Simulation summary

formula, symmetry, system, theory, remark, volume [Å³ per atom], experiment
KCuS, Cmcm, -, r2SCAN, -, 21.5, -
BaCuSnSb, Cmcm, -, HSE06, -, 27.8, -
RhAg, Pm-3m, -, rVV10, -, 16.5, -
PtGe3S4Se2Te2, P1, -, HSE06+D3(BJ), -, 20.9, -
CaPdAg4, F-43m, +1% biaxial strain in the (111) plane, SevenNet-l3i5 (machine-learned potential), -, 20.0, -
TiWAl, I4mm, -, r2SCAN, -, 15.8, -
Sn2Zn2SSe3, R3m, -, MACE-MPA-0 (machine-learned potential), -, 28.4, -
barium zirconium selenide, Cmmm, -, PBEsol, -, 27.9, -
LaRh2Zn3, P6/mmm, -, PET-OMat-S (machine-learned potential), -, 17.9, -
MnFeNiGa, Imm2, -, HSE06, doubtful, 13.0, -
LuCo4Ga, F-43m, -, LDA, doubtful, 12.3, -
HgPbS2, P-4m2, -, PBE0+SOC, -, 30.3, -
Ag5Al, P4/mmm, +0.75% uniaxial strain along [100], EAM (force field), -, 17.0, -
GaAl2N3, I4/mmm, -1.6% biaxial strain in the (001) plane, PET-OMat-S (machine-learned potential), -, 8.7, -
Si2Te, Cmcm, at 4 GPa, SCAN+rVV10, -, 23.7, -
ordered Ga0.2Al0.8N, R3m, -, r2SCAN, -, 10.6, -
ScGaAl2N4, Cmmm, +1% biaxial strain in the (100) plane, mBEEF, -, 9.5, -
ZrMo2Te6, P-31m, -, optB88-vdW, -, 27.5, -
Ti3ZnN, P6_3/mmc, -, HSE06, -, 13.6, -
HfPt2S3Se3, P3m1, -, HSE06+D3(BJ), -, 19.5, -
sulfur(IV) oxide, P2_1, at 1.5 GPa, rVV10, -, 15.8, "SO2 (Aea2) at ambient pressure: volume = 18.45 Å³/atom (143 K, diffraction)"
RuAl7, Cmmm, -, BEEF-vdW, -, 15.3, -
ordered TaAs0.4P0.6, P-6m2, -, LDA, -, 15.9, -
TaWSSe3, P3m1, -, rVV10, -, 21.4, -
ordered In0.75Al0.25As0.75Sb0.25, R3m, -, PBEsol, -, 28.3, -
Ti2Sn3S7Se3, P3m1, -, HSE06+D3(BJ), -, 21.1, -
BaTaBiO6, P312, -, r2SCAN, -, 16.6, -
Au2ZnGeS4, I-42m, -, rev-vdW-DF2, -, 21.6, -
MgZnC4N4S4, I-4, -, TM, doubtful: it relaxed to a cell whose proportions differ from the given one's by over 8%, 17.5, -
ordered NbNiSi0.25Ge0.75, I4mm, -0.75% uniaxial strain along [110], r²SCAN+SOC, -, 14.0, -
ordered Pb2HgSe1.5Te1.5, Cm, -, SevenNet-l3i5 (machine-learned potential), -, 31.7, -
TaNb2W2Ru, Cmmm, -, r2SCAN, -, 16.4, -